First-principles data

C<sub>6</sub>Br<sub>8</sub>O<sub>4</sub> (P-1), under 3 GPa pressure by HSE06+D3 → computed direct gap E<sub>g</sub>,dir 3.087 eV
La<sub>3</sub>TiAl<sub>2</sub>O<sub>9</sub> (P-3m1), under 6 GPa pressure by HSE → magnetization M 0.07 μB per atom
U<sub>2</sub>PN<sub>2</sub> (P-3m1) by GGA-PBEsol → formation enthalpy -1.37 eV/atom
TaRu (P4/mmm), at 12 GPa by LAK → atomic volume 15.7 Å3/atom; vs measured: TaRu (P4/mmm) at ambient pressure: volume = 15.37 Å³/atom (diffraction)
Mn<sub>4</sub>P<sub>3</sub> (C2/m) by GGA-PBEsol → atomic volume 11.5 Å3/atom
PbSn<sub>2</sub>HgSe<sub>4</sub> (Cmmm) by GGA-PBEsol → atomic volume 25.9 Å3/atom
Rh<sub>7</sub>Zn (Fm-3m) by GGA-PBEsol → atomic volume 13.5 Å3/atom
C<sub>4</sub>H<sub>4</sub>N<sub>2</sub>O<sub>3</sub> (P-1), under 3 GPa pressure by HSE06+D3 → computed direct gap E<sub>g</sub>,dir 3.723 eV
Li<sub>2</sub>ThAs<sub>2</sub> (P-3m1) by r²SCAN → bulk modulus B 56 GPa
LaNiO<sub>6</sub>Br (P312), with the lattice vectors of LaNiO<sub>6</sub>I by HISS → bulk modulus B 109 GPa
Zn<sub>4</sub>NiAgGa<sub>2</sub> (P4/mmm) by SevenNet-l3i5 (machine-learned potential) → lowest zone-center optical phonon frequency (negative if imaginary) -54.75 cm-1
C<sub>18</sub>H<sub>14</sub>O<sub>2</sub>Se<sub>2</sub> (P-1), under biaxial strain of +3% in the (001) plane by r²SCAN+D3(BJ) → atomic volume 10.9 Å3/atom
InScZnO<sub>4</sub> (R3m) by WC → m<sub>e</sub>* 0.26 m₀
Pt<sub>2</sub>Pd<sub>5</sub> (C2/m), under biaxial strain of -2% in the (001) plane by SevenNet-l3i5 (machine-learned potential) → E(ε) − E(0) 8.869 meV per atom, mean in-plane normal stress in the tension-positive convention -4.695 GPa
YbGa<sub>2</sub>Al<sub>2</sub> (I4/mmm) by r²SCAN → atomic volume 19.1 Å3/atom
Au<sub>2</sub>Pb<sub>5</sub> (R-3m), under 1 GPa pressure by HSE → D(E) averaged from about 0.2 eV below to about 0.2 eV above E<sub>F</sub> 0.418 states/eV per atom
Rb<sub>2</sub>CaBr<sub>4</sub> (I4/mmm) by GW (G0W0 from r²SCAN) → computed energy gap 6.64 eV
Cu2HgSiO4 (Pmn21), -2.25% uniaxial strain along [010], other dimensions held by r²SCAN → mean nearest-neighbor separation 1.800 angstrom, shortest Cu–neighbor distance in the first coordination shell 1.962 angstrom, longest Cu bond length in the first coordination shell 2.176 angstrom
Sc<sub>2</sub>ZrPd (P4/mmm), under biaxial strain of -1% in the (001) plane by r²SCAN → atomic volume 20.7 Å3/atom
HgAlGaSe2Te2 (C2) by MS0 (remark: doubtful: it includes the strain energy of another functional's geometry) → formation enthalpy -0.51 eV/atom
FeMn<sub>2</sub>Pt<sub>3</sub> (P3m1) by MACE-MPA-0 (machine-learned potential) (remark: not the ground state) → atomic volume 14.5 Å3/atom
LaAuSnS<sub>3</sub> (Cmcm) by GGA-PBEsol → harmonic mean of the directional hole effective masses 0.541 m₀
SrCaSnPbTe<sub>4</sub> (P2/m), +3% [010] uniaxial strain by Hartree-Fock → computed energy gap 6.34 eV
RbScGaF<sub>7</sub> (Amm2) by HSE → computed energy gap 7.18 eV